Measurements on Ba5B3O9F (orthorhombic, Sr5(BO3)3F type, Pnma) find an optical gap of 5.3 eV (single crystal, 300 K, optical absorption). Ba5B3O9F [Cm] was studied in DFT (PBEsol), where its calculated minimum vertical band gap equals 3.762 eV.

Cs2TiClBr5 [I4mm] (on the lattice of Cs2HfClBr5) was studied in HSE06 hybrid DFT, where its calculated minimum vertical band gap equals 2.877 eV.